{"compound": "Pt6Si2Ti", "space_group": "P-6, hexagonal", "system": "(0001)-plane biaxial strain: -1%", "method": "r2SCAN meta-GGA", "lattice constant a [Å]": 6.612, "lattice constant c [Å]": 3.552, "density [g/cm³]": 15.74, "mean distance to the nearest neighbour [Å]": 2.472, "shortest distance from Ti to its first shell of neighbours [Å]": 2.477, "longest distance from Ti to its first shell of neighbours [Å]": 2.718}
{"compound": "bismuth antimonate", "space_group": "I4_1/a, tetragonal", "method": "DFT (PBE)", "lattice constant a [Å]": 5.391, "lattice constant c [Å]": 11.62, "density [g/cm³]": 7.763, "mean distance to the nearest neighbour [Å]": 2.014, "shortest distance from Bi to its first shell of neighbours [Å]": 2.431, "longest distance from Bi to its first shell of neighbours [Å]": 2.519}
{"compound": "HfMo2N3", "space_group": "P-3m1, trigonal", "method": "DFT (PBE)", "lattice constant a [Å]": 2.925, "lattice constant c [Å]": 17.29, "density [g/cm³]": 10.69, "mean distance to the nearest neighbour [Å]": 2.206}
{"compound": "tantala", "space_group": "Pmm2, orthorhombic", "system": "(100)-plane biaxial strain: +1%", "method": "DFT (PBE)", "lattice constant a [Å]": 3.859, "lattice constant b [Å]": 7.490, "lattice constant c [Å]": 6.293, "density [g/cm³]": 8.068, "mean distance to the nearest neighbour [Å]": 1.951, "shortest distance from O to its first shell of neighbours [Å]": 1.926, "measured": "unstrained Ta2O5 (α, tetragonal): density 8.53 g/cm³ (X-ray)"}
{"compound": "2H-barium manganite", "space_group": "P6_3/mmc, hexagonal", "system": "(0001)-plane biaxial strain: +0.75%", "method": "DFT (PBEsol)", "lattice constant a [Å]": 5.705, "lattice constant c [Å]": 4.864, "density [g/cm³]": 5.821, "mean distance to the nearest neighbour [Å]": 2.099, "shortest distance from Mn to its first shell of neighbours [Å]": 1.909, "longest distance from Mn to its first shell of neighbours [Å]": 1.909, "measured": "unstrained BaMnO3 (2H-BaNiO3 type, P63/mmc): a = 5.699, c = 4.815 Å; unstrained BaMnO3 (β, hexagonal, P63/mmc): density 6.07 g/cm³ (pycnometry)"}
{"compound": "sodium chromite", "space_group": "C2/m, monoclinic", "system": "+1.5% uniaxial deformation along [001]", "method": "DFT (PBEsol)", "lattice constant a [Å]": 5.027, "lattice constant b [Å]": 2.977, "lattice constant c [Å]": 5.677, "density [g/cm³]": 4.409, "mean distance to the nearest neighbour [Å]": 2.089, "shortest distance from Cr to its first shell of neighbours [Å]": 2.003}
{"compound": "CoGe4Ni2Ru", "space_group": "Pm, monoclinic", "system": "(001)-plane biaxial strain: +3%", "method": "DFT (PBEsol)", "lattice constant a [Å]": 8.464, "lattice constant b [Å]": 3.270, "lattice constant c [Å]": 8.113, "density [g/cm³]": 8.469, "mean distance to the nearest neighbour [Å]": 2.364, "shortest distance from Ge to its first shell of neighbours [Å]": 2.277}
{"compound": "ordered Zr2.5Ti0.5Cr2Ga3", "space_group": "Amm2, orthorhombic", "method": "DFT (PBE)", "lattice constant a [Å]": 5.179, "lattice constant b [Å]": 13.40, "lattice constant c [Å]": 7.857}
{"compound": "Co17Fe2La5", "space_group": "R-3m, rhombohedral", "method": "DFT (PBE)", "lattice constant a [Å]": 5.099, "lattice constant c [Å]": 48.20}
{"compound": "orthorhombic indium monosulfide", "space_group": "Pnnm, orthorhombic", "system": "pressure: 1 GPa", "method": "DFT (PBEsol)", "lattice constant a [Å]": 4.236, "lattice constant b [Å]": 10.71, "lattice constant c [Å]": 3.938, "density [g/cm³]": 5.462, "mean distance to the nearest neighbour [Å]": 2.512, "shortest distance from In to its first shell of neighbours [Å]": 2.512, "measured": "InS (Pnnm) at ambient pressure: density 5.18 g/cm³; InS (orthorhombic, Pnnm): a = 4.451, b = 10.65, c = 3.946 Å (single crystal, 275 K, single-crystal X-ray diffraction, on the paper's own axes)"}
{"compound": "ordered Sn0.5Si0.5O2", "space_group": "Cmmm, orthorhombic", "system": "(010)-plane biaxial strain: +0.75%", "method": "DFT (PBEsol)", "lattice constant a [Å]": 6.323, "lattice constant b [Å]": 6.426, "lattice constant c [Å]": 2.979, "density [g/cm³]": 5.785, "mean distance to the nearest neighbour [Å]": 1.851, "shortest distance from Sn to its first shell of neighbours [Å]": 2.035}
{"compound": "Hf3Pt", "space_group": "P6_3/mmc, hexagonal", "system": "pressure: 2.5 GPa", "method": "DFT (PBEsol)", "lattice constant a [Å]": 5.890, "lattice constant c [Å]": 5.014, "density [g/cm³]": 16.11, "mean distance to the nearest neighbour [Å]": 2.879, "shortest distance from Pt to its first shell of neighbours [Å]": 2.946, "longest distance from Pt to its first shell of neighbours [Å]": 3.001}
{"compound": "ordered Sn0.5Ge0.5", "space_group": "I-4m2, tetragonal", "system": "pressure: 4 GPa", "method": "DFT (PBEsol)", "lattice constant a [Å]": 5.355, "lattice constant c [Å]": 2.979, "density [g/cm³]": 7.439, "mean distance to the nearest neighbour [Å]": 2.779, "shortest distance from Sn to its first shell of neighbours [Å]": 2.779, "longest distance from Sn to its first shell of neighbours [Å]": 2.979}
{"compound": "AlGa6Sb7", "space_group": "Imm2, orthorhombic", "system": "pressure: 1.5 GPa", "method": "r2SCAN meta-GGA", "lattice constant a [Å]": 4.310, "lattice constant b [Å]": 30.14, "lattice constant c [Å]": 6.080, "density [g/cm³]": 5.456, "mean distance to the nearest neighbour [Å]": 2.634, "shortest distance from Al to its first shell of neighbours [Å]": 2.644}
{"compound": "H6Hf3O4Sn", "space_group": "Fm-3m, cubic", "system": "pressure: 12 GPa", "method": "DFT (PBEsol)", "lattice constant a [Å]": 10.21, "density [g/cm³]": 9.047, "mean distance to the nearest neighbour [Å]": 2.020, "mean distance from the Sn site to its 4 nearest neighbours [Å]": 2.255}
{"compound": "CCo2S", "space_group": "Pmn2_1, orthorhombic", "system": "(010)-plane biaxial strain: -0.5%", "method": "DFT (PBE)", "lattice constant a [Å]": 2.749, "lattice constant b [Å]": 6.201, "density [g/cm³]": 6.079, "mean distance to the nearest neighbour [Å]": 1.966, "shortest distance from C to its first shell of neighbours [Å]": 1.830, "longest distance from C to its first shell of neighbours [Å]": 1.969}